DFT results

Compound; Space group; Functional; Remark; Result; measured
BaGd2ZnO5; Pnma; PBE0; -; spin moment of Gd 6.88 μB; -
hashemite (BaCrO4); -; LAK; -; "isotropic shear modulus 19.2 GPa; isotropic Young's modulus 52.0 GPa; isotropic Poisson's ratio 0.352; elastic constant C11 94.2 GPa; elastic constant C12 51.6 GPa; elastic constant C13 39.3 GPa"; -
potassium zinc tin selenide (K2ZnSn2Se6); P4/ncc; HSE; -; volume 32 Å³/atom; volume = 29.55 Å³/atom (293 K, diffraction)
AgPd(IO3)3; P-1; HSE; it relaxed far from the starting structure; energy of formation -0.2 eV/atom; -